compound; space group; case; experiment; method; remark; result
YSc2InN4; Pmm2; +1% biaxial strain in the (001) plane; -; WC; -; electron effective mass 0.26 m_e
Zn2SSe; P-4m2; -; -; Stillinger-Weber (force field); -; volume 21.5 Å³/atom
trigonal CsSbP₂O₈; P-3; -0.8% uniaxial strain along [0001]; unstrained CsSbP2O8 (P-3): volume 15.50 Å³/atom (293 K, diffraction); MACE-MPA-0 (machine-learned potential); -; volume 16.2 Å³/atom
rhombohedral InZnAlO₄; R3m; -; -; DFT-PBEsol; doubtful; calculated band gap 0.75 eV
anatase (titanium dioxide); -; +3% biaxial strain in the (100) plane, other dimensions held; unstrained TiO2 (anatase, I41/amd): hole mass 0.8 m_e (298 K); GFN1-xTB (tight binding); doubtful; hole mass (harmonic mean over directions) 1.210 m_e
A15 Mo3Si; Pm-3n; -3% biaxial strain in the (110) plane; -; DFT-PBE; doubtful; density of states within about 0.2 eV of the Fermi level 0.417 states/eV per atom
Ga2PBr; R3m; -; -; PBE+D3(BJ); -; calculated smallest direct gap 1.456 eV
rhombohedral MnSe (manganese selenide); R-3m; +2% biaxial strain in the (11-20) plane; -; HSEsol; -; magnetic moment 0.00 μB/atom